{"formula": "1T-hafnium disulphide", "sg": "P-3m1, no. 164", "case": "2D slab, 2L", "xc": "PBE+D3(BJ)", "ionization energy [eV]": 6.33}
{"formula": "LiGaCl4 (lithium tetrachlorogallate)", "sg": "C2/m, no. 12", "case": "2D slab, 1-layer-thick film", "xc": "PBE+D3(BJ)", "computed smallest direct gap [eV]": 3.309}
{"formula": "HfMoS4", "sg": "P-6m2", "case": "neutral Mo vacancy, 24-atom cell", "xc": "PBE+D3(BJ)", "density of states within about 0.4 eV of the Fermi level [states/eV per atom]": 0.356}
{"formula": "Hf2 S1 Se4 Te1 Zr1", "case": "2D slab", "xc": "DFT-LDA", "remark": "doubtful: it includes the strain energy of another functional's geometry", "energy of mixing from Hf2ZrS5Te and Hf2ZrSe5Te as such sheets [meV/atom]": 0.969}
{"formula": "B2 HfRu (110)", "case": "thickness t = 13.8 Å", "xc": "DFT (PBE)", "surface energy [J/m2]": 2.30}
{"formula": "Mo1 S4 W1", "sg": "Pmma, no. 51", "case": "2D slab, 2L", "measured": "bulk Mo1 S4 W1 (alloy, P63/mmc): smallest direct gap = 1.85 eV (photoluminescence)", "xc": "LDA (VWN)", "computed smallest direct gap [eV]": 1.625}
{"formula": "N5 Sc4 Y1 (110)", "sg": "I4/m, no. 87", "case": "thickness t = 15.3 Å", "xc": "DFT (PBE)", "remark": "doubtful: it includes the strain energy of another functional's geometry", "surface energy [J/m2]": 1.78}
{"formula": "S3 Se1 Sn2", "sg": "P-3m1, no. 164", "case": "2D slab, 3L", "xc": "PBE+D3(BJ)", "cleavage energy [J/m2]": 0.37}
{"formula": "Ge1 Sn1", "sg": "P63mc, no. 186", "case": "point defect Sb_Ge, doped with 25% antimony", "xc": "DFT (PBE)", "lattice constant a [Å]": 4.454, "lattice constant c [Å]": 7.464, "mean distance from the doped site to its 4 nearest neighbours [Å]": 2.902, "change in volume per atom [%]": 7.463}
{"formula": "Cu1 Sn1", "case": "thin film exposing the (10-10) face, around 7 angstroms thick, outermost tin swapped out for aluminum", "xc": "DFT (PBEsol)", "mean distance to the nearest neighbour [Å]": 2.475, "height between the outermost atoms [Å]": 4.423, "distance from a replaced site to the nearest atom of the rest of the film [Å]": 2.442}
{"formula": "CuPt-ordered InGaSb2 (11-20)", "case": "thickness t = 4.5 Å", "xc": "DFT-LDA", "ionization energy [eV]": 4.98}
{"formula": "rock-salt strontium selenide", "sg": "Fm-3m, no. 225", "measured": "band gap = 3.81 eV (NaCl structure, 2 K, indirect, X-Gamma)", "xc": "PBE0@PBE", "computed band gap [eV]": 3.86}
{"formula": "Si3 Sn1", "sg": "Fmm2, no. 42", "xc": "DFT (r2SCAN)", "volume [Å³/atom]": 24.8}
{"formula": "GaSn", "sg": "I-4m2", "case": "(100) surface, 13.9 Å film", "xc": "DFT (PBE)", "work function [eV]": 4.11}
{"formula": "S7 Te1 W4", "sg": "P3m1, no. 156", "case": "point defect V_S[0] (site 3 of 7), 36 atoms per supercell", "xc": "PBE+D3(BJ)", "computed gap between filled and empty levels [eV]": 0.030}
{"formula": "As3 Nb1 P1 Ta1", "sg": "Cm, no. 8", "xc": "hybrid DFT (HSE06)", "remark": "doubtful: it includes the strain energy of another functional's geometry", "energy of mixing from Nb2As3P and Ta2As3P in the C2/m structure [meV/atom]": -0.448}
{"formula": "W2Se3Te", "sg": "Pmc21", "case": "sheet, 2 layers", "xc": "PBE+D3(BJ)", "remark": "doubtful", "electron affinity [eV]": 4.10}
{"formula": "Mo1 Nb1 Te4", "sg": "P-6m2, no. 187", "xc": "rVV10", "computed band gap [eV]": 0.00}
{"formula": "TiO2", "sg": "Pnma", "case": "(010) surface, 7.5 Å film", "measured": "TiO2 (anatase, I41/amd): ionisation energy = 7.3 eV (valence band maximum relative to vacuum)", "xc": "hybrid DFT (HSE06)", "ionization energy [eV]": 8.78}
{"formula": "Pd2 S2 Se1 Te1", "sg": "P21, no. 4", "xc": "DFT-LDA", "computed band gap [eV]": 0.00}
{"formula": "Mg8 S7 Se1", "sg": "P3m1, no. 156", "case": "point defect P_S (site 3 of 7), doped with 4.76% phosphorus", "xc": "DFT (PBEsol)", "lattice constant a [Å]": 4.031, "lattice constant c [Å]": 26.25, "mean distance from the doped site to its 4 nearest neighbours [Å]": 2.536, "change in volume per atom [%]": 0.520}
{"formula": "CuAl5", "sg": "Cmmm", "case": "(100) surface, 7.9 Å film", "xc": "DFT (PBEsol)", "surface energy [J/m2]": 1.15}
{"formula": "Ga1 In3 P4", "sg": "R3m, no. 160", "xc": "DFT (PBEsol)", "lattice constant a [Å]": 4.080, "lattice constant c [Å]": 40.07}
{"formula": "β-silicon carbide", "case": "point defect Al_Si, 1 of 16 replaced", "xc": "DFT (PBEsol)", "substitution energy [eV]": 1.80}
{"formula": "W4Mo3N7", "sg": "P-6m2", "case": "Nb substituting for Mo (site 2 of 2), 11.1% Nb", "xc": "DFT (PBEsol)", "density of states within about 0.4 eV of the Fermi level [states/eV per atom]": 0.514}
{"formula": "Nb2 O8 Ti1 W1", "sg": "Pm, no. 6", "xc": "DFT (PBEsol)", "density of states within about 0.4 eV of the Fermi level [states/eV per atom]": 0.472}
{"formula": "fergusonite yttrium tantalate (010)", "sg": "C2/c, no. 15", "case": "thickness t = 11.1 Å", "xc": "DFT (PBE)", "electron affinity [eV]": 3.39}
{"formula": "TaNbCN", "sg": "P3m1", "case": "Ti substituting for Ta, 1 in 9", "xc": "PET-OMAD-S (machine-learned potential)", "substitution energy [eV]": -0.73}
{"formula": "Ca2 Ge1 Si2 Zn1", "sg": "Pmm2, no. 25", "case": "point defect Al_Zn, 1 of 4 replaced", "xc": "DFT (PBE)", "lattice constant a [Å]": 4.252, "lattice constant b [Å]": 4.333, "lattice constant c [Å]": 7.070, "mean distance from the doped site to its 3 nearest neighbours [Å]": 2.418, "change in volume per atom [%]": 0.517}
{"formula": "B1 hafnium mononitride", "case": "point defect P_N, 1 of 16 replaced", "xc": "DFT (PBE)", "lattice constant a [Å]": 4.598, "mean distance from the doped site to its 6 nearest neighbours [Å]": 2.431, "change in volume per atom [%]": 3.353}
{"formula": "Cd3 Hg1 S2 Se2 (010)", "sg": "Cm, no. 8", "case": "thickness t = 4.3 Å", "xc": "PBE+D3", "remark": "doubtful: it includes the strain energy of another functional's geometry", "surface energy [J/m2]": 0.36}
{"formula": "alpha-quartz silicon dioxide (0001)", "case": "thickness t = 5.5 Å", "measured": "SiO2 (phase not stated): electron affinity = 0.9 eV", "xc": "DFT (PBE)", "electron affinity [eV]": 4.58}